Calculated properties

evGW0@PBEsol predicts that calcium indate (Cmcm) has a calculated E<sub>gap</sub> of 3.13 eV. Measurements on CaIn2O4 (orthorhombic, Pnma) find a band gap of 3.88 eV (powder, diffuse reflectance).

HSE03 gives Ti<sub>5</sub>Pt<sub>3</sub> (Cmmm) a calculated E<sub>gap</sub> of 0.00 eV.

HSE06 hybrid DFT gives cubic indium nitride ((001)-plane biaxial strain: +1.2%) a calculated E<sub>gap</sub> of 0.39 eV. As measured, unstrained InN (zincblende, F-43m) has a band gap of 0.61 eV (direct).

HSE06 hybrid DFT gives WTi2C3 (Cm) a calculated E<sub>gap</sub> of 0.00 eV.

DD-r²SCANH gives SrInAlTe2Se2 (Pnc2) a calculated E<sub>gap</sub> of 2.28 eV.

r²SCAN+SOC gives ZrNb<sub>2</sub>WP<sub>4</sub> (Pmm2) a calculated E<sub>gap</sub> of 0.00 eV.

HSE06 hybrid DFT gives antiperovskite Ca<sub>3</sub>SnO (Pm-3m) ((111)-plane biaxial strain: +1.5%) a calculated E<sub>gap</sub> of 0.42 eV.

HISS gives diyttrium carbide (Cmcm) a calculated E<sub>gap</sub> of 0.00 eV. When Y2C (R-3m) is measured, the band gap is 0 eV (metallic, no gap).

DFT (PBEsol) gives Ga<sub>4</sub>NAs<sub>3</sub> (Amm2) a calculated E<sub>gap</sub> of 0.00 eV.

HSE06 hybrid DFT gives RbKSeS (P3m1) a calculated E<sub>gap</sub> of 2.10 eV.

DFT-LDA predicts that GaAlN<sub>2</sub> (P3m1) has a calculated E<sub>gap</sub> of 2.89 eV.

HSE12s gives YCo<sub>3</sub>B<sub>2</sub> (P6/mmm) a calculated E<sub>gap</sub> of 0.00 eV. In the lab, it shows a band gap of 0 eV (a metal, no gap).